{"formula": "LuBa2Cu3O6", "sg": "#123", "xc": "DFT-PBEsol", "atomic volume [Å³/atom]": 14.2, "measured": "volume = 14.55 Å³/atom (diffraction)"}
{"formula": "GaAlP2", "sg": "P3m1", "xc": "DFT-PBE", "atomic volume [Å³/atom]": 20.9}
{"formula": "PbBrI", "sg": "#160", "xc": "vdW-DF-cx", "atomic volume [Å³/atom]": 38.4}
{"formula": "ZrGeSi4N8", "sg": "#6", "xc": "GFN1-xTB (tight binding)", "atomic volume [Å³/atom]": 11.8}
{"formula": "SnSi7GeC7", "sg": "#160", "xc": "DFT (LDA)", "atomic volume [Å³/atom]": 11.9}
{"formula": "ordered SnS0.5Se0.5", "sg": "#166", "xc": "DFT-PBEsol", "atomic volume [Å³/atom]": 24.8}
{"formula": "TiSSe", "sg": "#164", "xc": "PBE+D3(BJ)", "atomic volume [Å³/atom]": 19.7}
{"formula": "Si5Ge2Sn3", "sg": "Cm", "xc": "MACE-MPA-0 (machine-learned potential)", "atomic volume [Å³/atom]": 24.8}
{"formula": "Y4P2Se3", "sg": "#215", "xc": "DFT-PBE", "atomic volume [Å³/atom]": 32.1}
{"formula": "Al2InGa3Sb6", "sg": "#8", "xc": "DFT-r2SCAN", "atomic volume [Å³/atom]": 30.1}
{"formula": "ω-titanium", "xc": "EAM (force field)", "atomic volume [Å³/atom]": 17.5, "measured": "Ti (P63/mmc): volume = 17.64 Å³/atom (diffraction)"}
{"formula": "Al3GaP4", "sg": "P-43m", "xc": "MACE-MPA-0 (machine-learned potential)", "atomic volume [Å³/atom]": 20.8}